Simulation summary

## Mn2HfS4 in #91
r2SCAN meta-GGA results
energy above the ground-state hull: 20 meV per atom
E_coh: 4.91 eV atom⁻¹
theoretical density: 4.76 g cm⁻³
spin-orbit-corrected formation energy per atom: -1.392 eV atom⁻¹

## ScNi4P2 in #136
r2SCAN meta-GGA results
interband contribution to ε2 at 0.5 eV: 103
interband contribution to ε2 at 0.75 eV: 60
interband contribution to ε2 at 1 eV: 35
interband contribution to ε2 at 1.25 eV: 24
interband contribution to ε2 at 1.5 eV: 21
interband contribution to ε2 at 2 eV: 12

## KNaZnTe2 in #15
r2SCAN + spin-orbit coupling results
SOC-induced valence-band spin splitting: 0.00 meV
spin-splitting parameter α of the valence band: 0.00 eV Å
spin-orbit-induced spin splitting in the conduction band: 0.00 meV
conduction band spin splitting parameter αc: 0.00 eV Å

## Sc3HfNi4 in #139
r2SCAN meta-GGA results
N(EF) including spin-orbit coupling: 0.70 per eV per atom
binding energy per atom relative to free atoms (SOC included): 5.00 eV atom⁻¹

## Cr3Si4 in #139
r2SCAN meta-GGA results
V/N: 12 A^3/atom

## YbMgAu in #62
r2SCAN meta-GGA results
V/N: 23 A^3/atom
measured: volume 23.21 Å³/atom (diffraction)

## Nb2PtTe6 in #12
r2SCAN+rVV10 results
reflectivity at 450 nm: 41 %
reflectivity at 550 nm: 41 %
reflectivity at 633 nm: 42 %
reflectivity at 650 nm: 42 %

## Zr6Pt2P in #189
r2SCAN meta-GGA results
V/N: 20 A^3/atom